DFT results

GaGe₂ScTe₅ in P3m1, No. 156; LDA; V/N 26.5 A^3/atom
ordered Hf₀.₂₅Ti₀.₇₅Si in Pmn2₁, No. 31, -1% equibiaxial strain in (001); PBEsol; computed band-gap energy 0.00 eV
ordered FeTa₂S₂.₅Se₂.₅ in Cm, No. 8, ferromagnetic order; PBE (remark: doubtful: it includes the strain energy of another functional's geometry); heat of formation -0.79 eV per atom
MnFe₂Pt₄Ni₅ intermetallic in Pmm2, No. 25, +2% equibiaxial strain in (100); LDA; D(E) averaged from about 0.4 eV below to about 0.4 eV above E_F 1.011 states/eV per atom; spin polarization near E_F -23.18 %; maximum spin magnetic moment on a single atom 3.236 μ_B; strain energy 7.921 meV per atom; average in-plane normal stress (+ tensile, − compressive) 5.028 GPa
4H-S₂Sn, -0.8% equibiaxial strain in (0001); PBE+D3(BJ); ε_s 14.7; vs observed: unstrained S2Sn (P-3m1): static permittivity = 6.2 (along c)
TaVCN in P3m1; LDA; V/N 9.7 A^3/atom
AsBrSn in P3m1, No. 156; LDA (remark: without LO-TO splitting); top zone-centre optical mode 213 1/cm
As₂Ga₃Sb in C222₁, No. 20; PBEsol; density ρ 5.425 g/cm3; average distance from each atom to its closest neighbor 2.487 Å; cell length a 5.818 Å; cell parameter along the b axis 17.39 Å; c-axis lattice parameter 5.816 Å